Computed values

Compound & Space group & System & Theory & Remark & Result & experiment \\
\hline
trigonal ReWTe4 & #164 & - & LDA & - & net moment 0.0 μB per atom & - \\
rhombohedral TlBiCl6 & #166 & - & PET-OMat-S (machine-learned potential) & without LO-TO splitting & top optical phonon 277 cm⁻¹ & - \\
tetragonal Sr2AlNbO6 (strontium aluminum niobate) & #123 & - & mBJ & doubtful & mean electron mass 0.51 electron masses & - \\
tetragonal Sr2CaRuO6 & #87 & -2.4% biaxial strain in (001), no Poisson relaxation & HSE12s & - & net moment 0.2 μB per atom & - \\
cubic AuPF6 & #216 & - & r2SCAN & doubtful & hole mass (harmonic mean over directions) 3.567 m_e & - \\
MgMnCu2N & P4/mmm & - & PBEsol & - & volume 12 Å³ per atom & - \\
ZrTeS4 & P2/m & - & PET-OMAD-S+D3(BJ) (machine-learned potential) & - & energy of formation -0.9 eV per atom & - \\
hexagonal YAgAl & #189 & - & PBEsol & - & lowest optical phonon at the zone centre (negative if imaginary) 93.10 cm⁻¹ & - \\
tetragonal Hf2WPt & #123 & - & rSCAN & - & density of states within about 0.2 eV of the Fermi level 0.631 states/eV per atom; mean Fermi velocity 4.746 10⁵ m/s & - \\
orthorhombic ZrMnIr & #74 & - & MACE-MPA-0 (machine-learned potential) & - & volume 16 Å³ per atom & - \\
NaLi2CrF6 & R-3 & - & SevenNet-l3i5 (machine-learned potential) & - & shear modulus (Hill average) 25.86 GPa; Young's modulus (Hill average) 66.61 GPa; elastic constant C11 86.29 GPa; elastic constant C12 33.02 GPa; elastic constant C13 33.08 GPa; elastic constant C33 100.5 GPa & - \\
tetragonal Ca2MgPt4Ge3 & #115 & -3% biaxial strain in (110), no Poisson relaxation & r2SCAN & - & mean distance to the nearest neighbour 2.571 Å; shortest distance from Ge to its first shell of neighbours 2.362 Å; longest distance from Ge to its first shell of neighbours 2.527 Å & - \\
rhombohedral PbMg2As2O8 & #148 & - & SevenNet-0 (machine-learned potential) & - & shear modulus (Hill average) 33.82 GPa; Young's modulus (Hill average) 85.33 GPa; elastic constant C11 159.7 GPa; elastic constant C12 69.53 GPa; elastic constant C13 34.18 GPa; elastic constant C33 50.13 GPa & - \\
monoclinic TiSi3O8 & #10 & +1% equibiaxial strain in (001) & SevenNet-0 (machine-learned potential) & - & energy relative to the unstrained cell 2.549 meV/atom; mean in-plane stress, positive in tension 4.695 GPa & - \\
rhombohedral AuAgCu2In & #160 & - & HSE06 & - & density of states within about 0.2 eV of the Fermi level 0.260 states/eV per atom & - \\
trigonal SnV2S5Te & #156 & +0.5% equibiaxial strain in (0001) & HSE06+D3(BJ) & - & density of states within about 0.2 eV of the Fermi level 0.055 states/eV per atom; spin polarisation near the Fermi level 77.91 %; largest spin moment on one atom 1.381 μB & - \\
tetragonal Sc2ZnSb4 & #115 & - & PBEsol & - & density of states within about 0.2 eV of the Fermi level 0.337 states/eV per atom & - \\
tetragonal yttrium orthoniobate & #88 & P = 1.5 GPa & HSE06 & - & volume 12 Å³ per atom & YNbO4 (C2/c) at ambient pressure: volume 12.22 Å³/atom (diffraction) \\
tetragonal Ca4Zr3O10 & #139 & - & r2SCAN & - & hole mass (harmonic mean over directions) 1.424 m_e & - \\
cubic VCoGe & #215 & - & r2SCAN & - & density of states within about 0.4 eV of the Fermi level 0.437 states/eV per atom; energy relative to the F-43m order 307.8 meV/atom & - \\
triclinic PtS2Cl6 & #2 & P = 2 GPa & TASK & - & mean electron mass 0.78 electron masses & - \\
trigonal BaHfP2O8 & #164 & - & MACE-MPA-0+D3(BJ) (machine-learned potential) & - & bulk modulus 68 GPa & - \\
rhombohedral Si7C5Ge2 & #160 & P = 4 GPa & r2SCAN+rVV10 & - & density of states within about 0.4 eV of the Fermi level 0.161 states/eV per atom & - \\
hexagonal VRu3 & #194 & - & r2SCAN & - & lattice constant a 5.419 Å; lattice constant c 4.223 Å; density 10.95 g/cm³; mean distance to the nearest neighbour 2.612 Å; shortest distance from Ru to its first shell of neighbours 2.612 Å; longest distance from Ru to its first shell of neighbours 2.756 Å & - \\